Computed values

Crystal	Space group	System	Theory	Remark	Effective mass of electrons [mₑ]	measured
NaNbO3	Pm-3m	-	r2SCAN	doubtful	0.42	-
α-SnSe	-	-0.75% [001] uniaxial strain	rev-vdW-DF2	doubtful	0.15	-
TiW2O8	P-3m1	on the lattice of ZrW2O8	r2SCAN+D3(BJ)	doubtful: it relaxed to a cell whose proportions differ from the given one's by over 8%	0.98	-
H1 Nb1 S1 Se1	R3m	uniaxially strained by -4.5% along [11-20], zero transverse strain	rVV10	doubtful	0.65	-
hexagonal ZnTe	P63mc	-2% [11-20] uniaxial strain	HSE12s	-	0.12	unstrained ZnTe (F-43m): electron mass 0.13 m_e
MgTl2Se4	P-42m	-	r2SCAN	-	0.10	-
As1 K2 P1 Si1	Ima2	-	mTASK	-	1.34	-
Mg1 Pb1 S3 Se1 Sn2	Cm	lattice fixed to that of PbCdSn2SeS3	MGGAC	-	0.32	-
C3H3BrN2O3	P21/m	+1% biaxial strain in (100), no Poisson relaxation	r2SCAN+D3(BJ)	-	4.66	-
Ba2CoZnO2S2	P3m1	-	WC	doubtful	1.29	-
Hg2 Pb1 S2 Se1	C2	lattice fixed to that of CdHg2S2Se	r2SCAN+rVV10	-	0.32	-
Ca3 Ge1 Si1 Sr1	Cm	-	r2SCAN	-	0.25	-
C2 Ca1 O6 Sn1	R-3	under biaxial strain of +3% in the (0001) plane	r2SCAN	doubtful	1.59	-
Mg2 Pb3 S3 Se2	Imm2	-	r2SCAN	-	0.30	-
KClF6	R-3m	+1.6% biaxial strain in the (11-20) plane	BLYP+D3	doubtful	1.54	-
Fr2KInCl6	Fm-3m	-	PBEsol	-	0.48	-
Cd3 S2 Se4 Zn3	P3m1	-	TASK	-	0.19	-
As1 Ba1 O6 V1	P312	-	LDA	-	0.98	-
N4 S3 Se1 Sr10	P1	under biaxial strain of -1% in the (010) plane	MS0	-	0.33	-
Ba1 Mg3 O6 Sr2	C2	-	HSE12s	-	0.43	-
Ag4 Ge1 S6 Si1	P1	+1% [100] uniaxial strain	r2SCAN	-	0.21	-
Ruddlesden–Popper K2SrTa2O7	-	-	r2SCAN	-	0.46	-
β-GaS	P63/mmc	-1.5% uniaxial strain along [11-20]	rev-vdW-DF2	-	0.40	-
In2 N4 Sc1 Y1	I-4m2	lattice fixed to that of YScGa2N4	LMBJ	-	0.64	-